DFT results

Calculations on ordered LaAl$_{0.5}$Ga$_{0.5}$O$_{3}$ in P4/mmm, No. 123 (1/1 SL) with GGA-PBE yield a conduction-band effective mass of 0.56 mₑ.
With GGA-PBEsol, we obtain for cubic strontium titanate in Pm$\bar{3}$m, No. 221 a conduction-band effective mass of 0.55 mₑ. In experiments on it, the electron mass is 1.5 mₑ (a cyclotron mass, at a low temperature, by quantum oscillations, on electron-doped single crystals).
With GLLB-SC, we obtain for ordered Cd$_{0.5}$Mg$_{0.25}$Zn$_{0.25}$Se$_{0.25}$Te$_{0.75}$ in Pmm2, No. 25 (2/2 SL) a conduction-band effective mass of 0.12 mₑ.
Calculations on Al2PBr in Pmn21 with GGA-PBEsol yield a conduction-band effective mass of 0.93 mₑ.
With GGA-PBE, we obtain for ordered Al$_{0.5}$In$_{0.25}$Ga$_{0.25}$P$_{0.5}$As$_{0.5}$ in P3m1, No. 156 (3/3 SL) a conduction-band effective mass of 0.11 mₑ.
With r2SCAN meta-GGA, we obtain for ordered AgAl$_{0.5}$In$_{0.5}$Te$_{2}$ in I$\bar{4}$, No. 82 (1/1 SL) a conduction-band effective mass of 0.11 mₑ.
With GLLB-SC, we obtain for ordered Ba$_{0.5}$Sr$_{0.5}$TiO$_{3}$ in P4/mmm, No. 123 (1/1 SL) a conduction-band effective mass of 0.76 mₑ.
With GGA-PBE, we obtain for ordered HfSi$_{0.5}$Ge$_{0.5}$O$_{4}$ in Cmmm, No. 65 (1/1 SL) a conduction-band effective mass of 0.40 mₑ.
Calculations on anatase-type zirconia with GGA-PBEsol yield a conduction-band effective mass of 0.61 mₑ.
With r2SCAN+rVV10, we obtain for MoSeTe in R3m, No. 160 a conduction-band effective mass of 0.53 mₑ.
With r2SCAN meta-GGA, we obtain for titanium orthosilicate in Cmmm, No. 65 a conduction-band effective mass of 0.89 mₑ.
With GGA-PBEsol, we obtain for BaHfO$_{6}$PbSn in P4/mmm, No. 123 (2/2 SL) a conduction-band effective mass of 0.42 mₑ.